Within SevenNet-0 (machine-learned potential), Nb4AlC2P (11-20) (P-6m2) (slab thickness = 7.9 Å) is found to have a surface energy γ of 2.19 J/m2.
Within TM, HfZrTi4N6 (P3m1) is found to have a DOS near EF (about ±0.4 eV) of 0.399 states/eV per atom.
Within DFT-r2SCAN, AgInSn (110) (F-43m) (slab thickness = 11.7 Å) is found to have a surface energy γ of 0.58 J/m2.
Within DFT-PBEsol, a neutral europium vacancy (VEu) in EuAgP (P63/mmc) (pure-element reservoirs, 24-atom supercell) is found to have a formation energy E_f of 2.90 eV.
Within DFT-HSE06, the (100) surface of YScCr2O8 (I-4m2) (3.5 Å film) is found to have an E_vac − E_VBM of 6.34 eV.
Li12BiSb3 (Imm2) was studied in DFT-HSE06 (remark: doubtful: it includes the strain energy of another functional's geometry), where its alloy formation enthalpy from the P63/mmc parent compounds Li3Bi and Li3Sb equals 0.876 meV per atom.
Within DFT-HSE06, Pt3Ag2 (110) (I4/mmm) (slab thickness = 3.9 Å) is found to have a calculated E_gap of 0.00 eV.
ordered Au2C3Se1.5S1.5 (P1) was studied in DFT-PBEsol (remark: doubtful: the cell and its end members may not have kept one structure), where its alloy formation enthalpy from the P-1 parent compounds Au2C3S3 and Au2C3Se3 equals 2.029 meV per atom.
The (001) surface of KBH4 (P42/nmc) (6.5 Å film) was studied in MS2, where its E_vac − E_VBM equals 7.03 eV.
Experimentally, undoped Zn2PN3 (Cmc21) has a band gap of 4.2 eV (powder, N K-edge X-ray emission and absorption spectroscopy). An antimony-for-phosphorus substitution (SbP) in wurtzite-derived Zn2PN3 (Sb doping level: 25%) was studied in DFT-HSE06, where its calculated largest spacing between adjacent energy levels near the Fermi level equals 3.232 eV and its calculated ε(lowest unoccupied) − ε(highest occupied) equals 3.232 eV.
Within HSE12s, a gallium-for-boron substitution (GaB) in MgRh2PtB (P4/mmm) (1 of 8 replaced) is found to have a DOS near EF (about ±0.4 eV) of 0.479 states/eV per atom.
Within AM05, CsInBiH (P3m1) is found to have a compression modulus of 18 GPa.
Within DFT-PBEsol, Ca2LaInS4 (P2/m) is found to have an elastic Debye temperature θD of 290.4 K.
A neutral oxygen vacancy (VO) (4-fold site) in K4RuN6O12 (R-3) (pure-element reservoirs, 46-atom supercell) was studied in DFT-r2SCAN, where its formation energy E_f equals 2.45 eV.
Within DFT-HSE06, V8Au2AlSiB4 (Imm2) is found to have a DOS near EF (about ±0.4 eV) of 0.325 states/eV per atom and an alloy formation enthalpy from the P-6m2 parent compounds V4AuAlB2 and V4AuSiB2 of -3.135 meV per atom.
Zr3Pd4P2As2 (I-42m) was studied in rSCAN, where its CBM effective mass equals 0.51 m₀.
An antimony-for-phosphorus substitution (SbP) (site 1 of 6) in In4Ga3P6As (R3m) (1 of 18 replaced) was studied in GW (G0W0@PBEsol), where its calculated largest spacing between adjacent energy levels near the Fermi level equals 0.838 eV and its calculated ε(lowest unoccupied) − ε(highest occupied) equals 0.838 eV.
Ti2PtNiAl2 (11-20) (P-6m2) (slab thickness = 6.5 Å) was studied in DFT-PBEsol, where its DOS near EF (about ±0.2 eV) equals 1.138 states/eV per atom.
Within PET-OMat-S (machine-learned potential), a vanadium-for-cobalt substitution in Co3Si (P63/mmc) (1 of 18 replaced) is found to have an energy of substitution of -0.44 eV.
Within DFT-PBEsol, a tellurium-for-bromine substitution (TeBr) in a sheet of LuOBr (lutetium oxide bromide) (Te doping level: 12.5%) (remark: doubtful) is found to have an E_vac − EF of 5.73 eV.
An iridium-for-indium substitution (IrIn) in TiAl3-type Pd3In (1 of 8 replaced) was studied in DFT-r2SCAN, where its a-axis length equals 4.050 angstrom, its cell length c equals 7.706 angstrom, its ⟨d⟩ from the doped site to its 12 NNs equals 2.774 angstrom and its volumetric strain based on volume per atom equals -1.117 %.
Within r²SCAN+D3(BJ), W2TiMoS8 (Pmm2) is found to have an a-axis length of 3.194 angstrom, a b of 12.21 angstrom and a cell length c of 5.578 angstrom.
Within DFT-PBEsol, the (101) surface of CaCu8As4 (I4/m) (3.6 Å film) is found to have an E_vac − EF of 4.57 eV.
Within HISS, a (001) film of AuCuIn (about 14 Å thick (on the ordered crystal's own axes)) is found to have a calculated E_gap of 0.00 eV.
Within r²SCAN-L, MoIrSi (Pnma) is found to have a DOS near EF (about ±0.4 eV) of 0.708 states/eV per atom.
MgY5Sc4 (110) (P4/mmm) (slab thickness = 9.7 Å) was studied in DFT-r2SCAN, where its E_vac − EF equals 2.89 eV.
Within PBEsol+D3(BJ), a 2D sheet of In3Ga3SeTe5 (Cm) (layer number N = 1) is found to have a calculated minimum direct band gap of 1.384 eV.
ordered BeSnP1.5Sb0.5 (P1) was studied in DFT-HSE06, where its mean atomic volume equals 21.5 Å³/atom.
A neutral B interstitial in MgPd14In (P4/mmm) (32-atom cell, from the pure elements) was studied in PET-OMat-S (machine-learned potential), where its formation energy E_f equals -0.60 eV.
Within MS-PBEl, a rhenium-for-molybdenum substitution (ReMo) (site 2 of 2) in a sheet of Nb2WMo2S10 (1 of 4 replaced) is found to have an E_vac − EF of 5.81 eV.
Within DFT-HSE06, ordered Ba0.5Sr0.5RhCoSn2 (Imma) is found to have a DOS near EF (about ±0.4 eV) of 0.523 states/eV per atom and an alloy formation enthalpy from the P4/nmm parent compounds BaRhCoSn2 and SrRhCoSn2 of 2.842 meV per atom.
Within DFT-r2SCAN, Ca2CdO3 (10-10) (P-3m1) (slab thickness = 5.9 Å) is found to have an E_vac − E_VBM of 4.83 eV.